Computed values

PBE+D3(BJ) run on In4AlGaSe3S3 (space group Cm), +2% biaxial strain in the (001) plane (remark: doubtful) finished: effective mass of electrons = 0.23 m0
PBE+D3(BJ) run on beta-NaS finished: cell volume per atom = 21.0 A^3/atom [expt.: NaS (R-3m): volume 26.23 Å³/atom (diffraction)]
BLYP run on SnTi₂Pb₃O₉ (space group Cm, no. 8) finished: E_form = -2.20 eV per atom
rev-vdW-DF2 run on ReCl₆ (space group R3̄, no. 148), P = 2 GPa finished: net magnetization = 0.14 Bohr magnetons per atom
PBE0 run on ordered Ga₀.₅Al₀.₅As (space group P3m1, no. 156), 33% unlike-species pairs, P3m1 ordering finished: calculated E_gap = 2.42 eV
DFT (PBE) run on AuNaTe (space group P6₃/mmc, no. 194), ε_[0001] = +0.5%, uniaxial (remark: without LO-TO splitting) finished: highest optical phonon frequency at Γ = 124 1/cm
HSE06@PBE run on AlH₃ (space group Pnnm, no. 58) finished: calculated smallest direct gap = 4.446 eV [expt.: AlH3 (R-3c): optical gap 3.72 eV (powder, UV-vis diffuse reflectance absorption edge)]
DFT-LDA run on MgSiPAs (space group R3m) finished: E_form = -0.10 eV per atom
PBEsol+D3 run on In3GaSe3S (space group P3m1) finished: calculated E_gap = 0.33 eV
r2SCAN meta-GGA run on GaIn₂As₂Sb (space group P3̄m1, no. 164), -2.4% (0001) biaxial strain (remark: doubtful) finished: average DOS within approximately ±0.2 eV of the Fermi level = 0.411 states/eV per atom, E_strain = 9.849 meV/atom
DFT (PBE) run on AlIn3O6 (space group R32), R3 order with 38% unlike pairs (remark: doubtful: it includes the strain energy of another functional's geometry) finished: E_form = -1.84 eV per atom
DFT (PBEsol) run on CuSbOSe (space group R3m, no. 160) finished: cell volume per atom = 18.1 A^3/atom
PET-MAD-S 1.6 (machine-learned potential) run on ordered Mg₀.₅Zn₀.₅ (space group Pm3̄m, no. 221), P = 2.5 GPa (remark: without LO-TO splitting) finished: highest optical phonon frequency at Γ = 241 1/cm
DFT (PBEsol) run on WZrC (space group P3m1, no. 156) (remark: without LO-TO splitting) finished: highest optical phonon frequency at Γ = 631 1/cm
DFT (PBEsol) run on Cu₆Na₃K₃As₄ (space group Cm, no. 8), -0.75% (001) biaxial strain finished: cell parameter a = 13.70 angstrom, b-axis length = 5.412 angstrom, unit-cell parameter c = 9.499 angstrom, ρ_calc = 4.193 g/cm³, average nearest-neighbor distance = 2.675 angstrom, shortest Na–X distance (X in the first shell) = 3.103 angstrom
DFT (PBE) run on Co₆MoTa (space group P4/mmm, no. 123), (001) plane strained biaxially by +4.5%, remaining dimensions unchanged finished: average nearest-neighbor distance = 2.591 angstrom, shortest Ta–X distance (X in the first shell) = 2.651 angstrom, d_max from Ta to its first coordination shell = 2.667 angstrom
PET-MAD-S 1.6 (machine-learned potential) run on PbHgSe2, sheet, +1.5% biaxial strain in its plane finished: softest optical mode frequency at q = 0 (negative if unstable) = 11.75 1/cm
DFT (PBE) run on Al₂Mo₄CO (space group P3̄m1, no. 164) finished: electronic density of states at the Fermi level N(E_F) = 0.797 states/eV per atom
DFT (PBEsol) run on BiVN2F2 (space group Cmmm), +6.75% shear strain between [001] and [100] finished: average DOS within approximately ±0.2 eV of the Fermi level = 0.409 states/eV per atom, spin polarisation in the vicinity of the Fermi level = 30.27 %, largest on-site spin moment = 0.962 Bohr magnetons
DFT (PBEsol) run on ordered Rb₀.₅Li₀.₅F (space group C2/c, no. 15), ε_[100] = +0.8%, uniaxial finished: effective mass of electrons = 0.54 m0
DFT (PBEsol) run on NbTa₂HfC₄ (space group R3m, no. 160), same cell size and shape as HfTa₂VC₄ finished: average DOS within approximately ±0.2 eV of the Fermi level = 0.279 states/eV per atom
DFT (PBE) run on Ti₂NI (space group P6̄m2, no. 187) finished: ρ_calc = 6.312 g/cm³, average nearest-neighbor distance = 2.400 angstrom, cell parameter a = 3.237 angstrom, unit-cell parameter c = 6.859 angstrom, average nearest-neighbor distance at the 6-coordinate I site = 2.886 angstrom
PET-OMat-S+D3(BJ) (machine-learned potential) run on Al₃Ga₂InSb₆ (space group Pm, no. 6) (remark: without LO-TO splitting) finished: highest optical phonon frequency at Γ = 326 1/cm
r2SCAN meta-GGA run on CsCl-type GaNi (remark: without LO-TO splitting) finished: highest optical phonon frequency at Γ = 214 1/cm